Computed values

At the hybrid DFT (HSE06) level, a substitutional Cd impurity at the In site (CdIn) (site 2 of 2) in Ga5In2P7 [#8] (sublattice concentration 1/4) shows a calculated width of the largest electronic gap close to E_F of 1.947 eV and a calculated energy gap between occupied and unoccupied states of 0.000 eV.

At the optB88-vdW level, a substitutional Se impurity at the O site (SeO) (next to 2 Ba and 4 Sr) in Sr4BaO5 [#12] (Se doping level: 10%) shows a calculated width of the largest electronic gap close to E_F of 2.775 eV and a calculated energy gap between occupied and unoccupied states of 2.775 eV.

At the hybrid DFT (HSE06) level, CaKCl3 [#63] shows a calculated width of the largest electronic gap close to E_F of 6.836 eV and a calculated energy gap between occupied and unoccupied states of 6.836 eV.

When InP (P63mc) is measured, the band gap is 1.42 eV (nanostructure, 300 K, photoluminescence). According to M05-2X, a substitutional Ta impurity at the In site (TaIn) in wurtzite InP (sublattice concentration 1/18) (remark: doubtful: the step to a band edge, which was taken from another method's bands, may not hold here) has a calculated width of the largest electronic gap close to E_F of 3.269 eV and a calculated energy gap between occupied and unoccupied states of 3.269 eV.